Simulation summary

Ni3In2Se2 in R-3m, Te substituting for Se, 1 in 8 by vdW-DF-C09 => density of states within about 0.4 eV of the Fermi energy 0.539 states/eV per atom
Co3PdSiGe3 in Cm, #8 by DFT (PBEsol) => enthalpy of formation -0.31 eV atom⁻¹
Al3Au8La3 in P-1, #2, neutral gold vacancy (site 1 of 4), 28-atom supercell, referenced to the pure elements by PET-MAD-S 1.6 (machine-learned potential) => formation energy 1.03 eV
Hf2S2SeTe in Pm, #6, sheet, 2 ML by HSEsol (remark: doubtful) => ionisation energy 5.46 eV
RuNiCaGe2 (100) in I-4m2, #119, 6.0 Å slab by vdW-DF3-opt2 => density of states within about 0.2 eV of the Fermi energy 0.696 states/eV per atom
ordered Hg0.4Zn0.6Se in Imm2, #44 by Stillinger-Weber (force field) (remark: without LO-TO splitting) => highest-frequency Γ mode without LO–TO splitting 322 cm^-1
Re2VO8 in P-3m1, #164 by PBEsol+DMFT => largest persistent d-electron local moment in the paramagnet 2.762 μB, maximum short-time (τ = 0) d-shell moment 2.913 μB
Zn3Cd4SeTe6 in R3m, #160, neutral cadmium vacancy (site 1 of 4), 42-atom supercell, referenced to the pure elements by r2SCAN meta-GGA => formation energy 2.60 eV
rock salt LiI (110), 4.2 Å slab by DFT-LDA => ionisation energy 6.26 eV [expt.: LiI (Fm-3m): ionisation energy = 7.3 eV (photoemission threshold)]
ordered PtS0.75Se1.25 in Pm, #6, sheet, 2 ML by r2SCAN meta-GGA => computed VBM–CBM gap 0.79 eV
Cd4ZnS4Te in Imm2, (100) surface, 8.3 Å film by DFT (PBEsol) => E_vac − E_CBM 4.19 eV
IrRu3 in P6_3/mmc, #194 by r2SCAN meta-GGA => length of lattice vector a 5.422 angstrom, c-axis lattice parameter 4.290 angstrom
Al2CuAu4Mg in R-3m, #166 by PET-OMAD-S (machine-learned potential) => atomic volume 15.6 Å3/atom
Lu2SiO5 in P2_1/c, #14, copper on the silicon site, 1 out of 4 by DD-r²SCANH => computed maximum gap around the Fermi energy 3.397 eV, computed occupied-unoccupied gap 2.667 eV, total magnetic moment per cell 3 μB, largest atomic spin magnetic moment 1.076 μB [expt.: undoped Lu2SiO5 (C2/c): optical gap = 6.6 eV (8 K)]
Pt3In8Ga in Pm-3m, neutral Pt vacancy, 24-atom cell, from the pure elements by optB88-vdW (remark: doubtful: it includes the strain energy of another functional's geometry) => formation energy 1.58 eV
SbTeSe in P-1, #2 by SOGGA => ν (Hill average) 0.324, aggregate compressional wave velocity VP 2.755 km s⁻¹, transverse acoustic velocity vT in polycrystalline form 1.406 km s⁻¹, Debye temperature from elastic constants 155.1 K